[DD-PBE0] aluminum phosphide (P4₂/mnm): theoretical band gap = 2.57 eV [lab value: AlP (F-43m): band gap 2.45 eV (300 K)]
[r2SCAN] La2AgGa3 (Cm): mean distance from the Ga site to its 10 nearest neighbours = 3.089 Å
[optB88-vdW] Ba₃BrCl₅ (Amm2): formation energy = -2.82 eV per atom
[PBEsol+SOC] ScPt (Pm-3m), on the lattice of ScNi: density of states within about 0.2 eV of the Fermi level = 0.608 states/eV per atom, mean Fermi velocity = 6.841 10⁵ m/s
[PBEsol] silica (C2), -2.4% biaxial (010) strain at constant perpendicular cell length: lowest optical phonon at the zone centre (negative if imaginary) = 39.15 cm⁻¹
[r2SCAN] YInO3 (P63/mmc), on the lattice of LaInO3: theoretical band gap = 2.24 eV [lab value: unstrained YInO3 (P63cm): band gap 3.8 eV (powder, diffuse reflectance edge)]
[r2SCAN] MgZn2S3 (P3m1), at 2 GPa: change in volume = -2.593 %
[LDA] ordered Cd₀.₆Mg₀.₄Se₀.₂Te₀.₈ (R3m): volume = 31.3 Å³ per atom